Calculated properties

A missing Te atom (v(Te)) in defect chalcopyrite zinc gallium telluride (space group I-4) (at the allowed chemical potentials that minimize its formation energy) was studied in r2SCAN+rVV10 with HSE06 band edges, where its formation energy with Fermi level in mid gap equals 1.98 eV.

Within r2SCAN with HSE06 band edges, a Cl-for-S substitution (Cl(S)) in silver orthothiophosphate (Ag3PS4) (space group Pmn21) (4b lattice site, (x, y, z) = (0.22, 0.66, 0.57), growth limit where this defect forms most easily) (remark: further charges may be stable) is found to have a formation energy with Fermi level at valence band top (charge +1) of -0.03 eV, a formation energy with Fermi level at valence band top (charge 0) of 1.23 eV and a formation energy with Fermi level at valence band top (charge -1) of 2.47 eV.

A random substitutional alloy of Mo0.25Ta0.75 (space group Im-3m) was studied in r²SCAN, where its mixing energy equals -77.2 meV/atom, its interaction parameter equals -0.412 eV per shared site, its density equals 15.29 g/cm³ and its volume above Vegard's law equals -0.4 %.

Within r2SCAN+rVV10 with HSE06 band edges, a Si-for-B substitution (Si(B)) in Sn5(BF4)F9 (space group P21/c) (at the allowed chemical potentials that minimize its formation energy) (remark: further charges may be stable) is found to have a formation energy with Fermi level at valence band top (charge +1) of -1.36 eV.

Within r2SCAN with HSE06 band edges, a B-for-Ga substitution (B(Ga)) in OsGa3 (space group P42/mnm) (4c site at fractional coordinates (0, 0.5, 0), growth optimized for forming this defect) is found to have a formation energy with Fermi level in mid gap of 1.27 eV.

Within DD-RSH-CAM, a missing O atom (v(O)) in Ruddlesden-Popper Sr2HfO4 (space group I4/mmm) (4e Wyckoff site, (x, y, z) = (0, 0, 0.16)) (remark: further charges may be stable; The perfect crystal gains by a distortion that a defect or a carrier set off in another calculation, so it is probably unstable at 0 K, and these numbers are for the undistorted form) is found to have a transition level above valence band (+2/+1) of 4.17 eV, a transition level below conduction band (+2/+1) of 2.54 eV, a transition level above valence band (+1/0) of 4.87 eV and a transition level below conduction band (+1/0) of 1.84 eV.

H vacancy in AgC3N2H6S (space group P-1) (site 2i at 0.4 0.34 0.5, in equilibrium with the phases into which the crystal would decompose) was studied in r2SCAN+rVV10 with HSE06 band edges (remark: further charges may be stable), where its formation energy with Fermi level at valence band top (charge +1) equals -0.45 eV, its formation energy with Fermi level at valence band top (charge 0) equals 1.47 eV and its formation energy with Fermi level at valence band top (charge -1) equals 5.34 eV.

Within r2SCAN+rVV10, AgCd2GaSe4(001) (space group I-42m) (terminated by half a plane of Cd over 2 Se, from the bulk band edges) is found to have an ionization energy of 5.47 eV.

Ca3MgTe4(001) (space group P4/mmm) (terminated by MgTe over CaTe, from the bulk band edges) was studied in HSE06, where its ionization energy equals 5.74 eV.

Sn on Hf's site next to interstitial F in monoclinic HfO2 (space group P21/c) was studied in HSE06 (remark: Sn_Hf–F_i can rearrange into a lower defect; the host may rearrange around F_i(0); F_i can rearrange into a lower defect), where its binding energy (positive if they attract) (Sn_Hf(0) + F_i(0) → Sn_Hf–F_i(0)) equals -0.03 eV.

A missing Ba atom (v(Ba)) in Ba3Ca2Si2N6 (space group C2/c) (Wyck. 8f, x/a = 0.06, y/b = 0.24, z/c = 0.99) was studied in HSE06 (remark: further charges may be stable), where its transition level above valence band (-1/-2) equals 0.69 eV and its transition level below conduction band (-1/-2) equals 1.94 eV.

Within r²SCAN, the (01-11) surface of Co2Ga3 (space group P-3m1) (ending in Ga over Co) is found to have a work function of 4.45 eV.

BaZn3ScGaO7(11-20) (space group P63mc) (terminated by half a plane of Zn2O4 over BaZnScGaO3) was studied in r²SCAN, where its outer atoms move out from slab middle (Zn) equals -0.21 Å.

A W–O defect pair (W(In)–O(i)) in cubic diindium trioxide was studied in r²SCAN, where its metastable transition level above valence band (+3/+2) equals 0.32 eV and its metastable transition level above valence band (+2/+1) equals 0.25 eV.

Within r2SCAN with HSE06 band edges, a N self-interstitial (N(i)) in β-Ca3Al2N4 is found to have a zero phonon line (electron capture at charge 0) of 1.99 eV, a relaxation energy (electron capture at charge 0) of 0.81 eV, a mean phonon energy (electron capture at charge 0) of 79 meV, a lower bound on the Huang Rhys factor (electron capture at charge 0) of 10.3, a classical barrier to nonradiative capture (electron capture at charge 0) of 0.42 eV and an emission peak if radiative (electron capture at charge 0) of 1.18 eV.

A missing N atom (v(N)) in CuAu-ordered GaAlN2 was studied in r2SCAN with HSE06 band edges, where its zero phonon line (hole capture at charge 0) equals 3.49 eV, its relaxation energy (hole capture at charge 0) equals 0.74 eV, its mean phonon energy (hole capture at charge 0) equals 58 meV, its lower bound on the Huang Rhys factor (hole capture at charge 0) equals 12.9, its classical barrier to nonradiative capture (hole capture at charge 0) equals 2.55 eV and its emission peak if radiative (hole capture at charge 0) equals 2.75 eV.

ZrSe2 (space group R-3m) was studied in HSE06, where its calculated layer band gap equals 1.19 eV.

Within r²SCAN, Zn2Ge3O8(100) (space group P4332) (terminated by half a plane of Zn over Ge3O8, 2 Zn, Ge3O8, 2 Zn, Ge3O8 and 2 Zn, from the bulk band edges) is found to have an ionization energy of 7.96 eV.

Within r²SCAN, alpha-iron disilicide(100) (terminated by half a plane of Si over Fe) is found to have a work function of 4.46 eV. As measured, FeSi2 (Cmce) has a work function of 4.7 eV (film, ultraviolet photoelectron spectroscopy).

Within DD-RSH-CAM, a Tl-for-Pb substitution (Tl(Pb)) in PX-phase lead(II) titanate is found to have a transition level above valence band (+1/-1) of 1.55 eV and a transition level below conduction band (+1/-1) of 2.79 eV.

Within r²SCAN, TaW(111) (space group Pm-3m) (terminated by W over Ta and, on the other side, terminated by Ta over W) is found to have a mean surface energy of 3.53 J/m² and a mean tensile surface stress averaged over directions of 1.5 N/m.

O on F's site in SrZnF4 (space group I41/a) was studied in r2SCAN with HSE06 band edges, where its unpaired electrons (charge +2) equals 1, its unpaired electrons (charge +1) equals 2, its unpaired electrons (charge 0) equals 1 and its unpaired electrons (charge -1) equals 0.00.

Within r²SCAN, BaCuV2O7(101) (space group Pnma) (terminated by 2 O over Cu, V, 2 O and 2 O) is found to have a surface energy of 0.63 J/m2.

Within HSE06, a La self-interstitial (La(i)) in La6MoO12 (space group R-3) (remark: further charges may be stable) is found to have a transition level above valence band (+3/+2) of 2.43 eV, a transition level below conduction band (+3/+2) of 1.30 eV, a transition level above valence band (+2/+1) of 2.91 eV and a transition level below conduction band (+2/+1) of 0.81 eV.